| compound | symmetry | system | functional | result | lab value |
|---|---|---|---|---|---|
| triclinic Mg4Cd2TeSe5 | P1 | under uniaxial strain of +2% in the [001] direction, other dimensions fixed | r2SCAN meta-GGA | strain energy Es 2.597 meV atom⁻¹; uniaxial tensile stress (negative in compression) 1.460 GPa | - |
| FeB-type MnB | Pnma | -1% (100) biaxial strain | r2SCAN meta-GGA | cell volume per atom 8.2 Å³/atom | unstrained MnB (Pnma): volume = 8.58 Å³/atom (diffraction) |
| cubic CaInF6 | Fm-3m | - | r2SCAN meta-GGA | formation energy -2.80 eV/atom | - |
| trigonal B6AsN5 | P31m | - | r2SCAN meta-GGA | cell volume per atom 7.1 Å³/atom | - |